DFT (PBE) gives YCu$_{3}$Se$_{3}$ (R$\bar{3}$) (remark: doubtful: it includes the strain energy of another functional's geometry) an E$_{form}$ of -0.72 eV per atom.

r²SCAN+rVV10 gives Zr$_{3}$VC$_{4}$ (Pm$\bar{3}$m) (biaxial ε$_{∥}$ = +2%, (110) plane) a calculated bandgap energy of 0.00 eV.

rev-vdW-DF2 gives GeBi$_{2}$S$_{2}$Te$_{2}$ (R$\bar{3}$m) an E$_{form}$ of -0.09 eV per atom.

DFT (PBEsol) gives a sheet of CuO (remark: without LO-TO splitting) a highest Γ-point phonon frequency of 607 cm^-1.

r2SCAN meta-GGA predicts that B2 LaHg has a V/N of 29.7 Å^3/atom. When it is measured, the volume is 28.25 Å³/atom (diffraction).

Stillinger-Weber (force field) predicts that CdZn$_{5}$SeTe$_{5}$ (P3m1) has a G$_{Hill}$ of 21.66 GPa, a VRH-averaged elastic modulus E of 57.21 GPa, an elastic stiffness coefficient c$_{11}$ of 80.39 GPa, an elastic stiffness coefficient c$_{12}$ of 39.12 GPa, an elastic stiffness coefficient c$_{13}$ of 37.28 GPa and an elastic stiffness coefficient c$_{33}$ of 90.74 GPa.

r2SCAN meta-GGA gives Fe$_{5}$Co$_{2}$Pt$_{2}$Ni (P4/mmm) (remark: doubtful: it includes the strain energy of another functional's geometry) an E$_{form}$ of -0.17 eV per atom.

SevenNet-0 (machine-learned potential) gives ordered InGa$_{0.5}$Al$_{0.5}$S$_{3}$ (P$\bar{6}$m2) a K$_{0}$ of 72 GPa.

HSE06@PBE gives strontium hydride fluoride (F$\bar{4}$3m) a calculated direct gap E$_{g}$,dir of 5.960 eV.

rSCAN predicts that NbH (I4/mmm) (+1.5% biaxial strain in the (001) plane, other dimensions held) has a density of electronic states g(E) within roughly 0.2 eV on either side of the Fermi level of 0.385 states/eV per atom and an average v$_{F}$ of 5.838 10⁵ m/s.

PET-OMAD-S (machine-learned potential) gives Hf$_{2}$NbCN$_{2}$ (Imm2) a K$_{0}$ of 262 GPa.

PBE+D3(BJ) predicts that ordered Cd$_{0.5}$Zn$_{0.5}$Te (P3m1) has a calculated direct gap E$_{g}$,dir of 0.782 eV.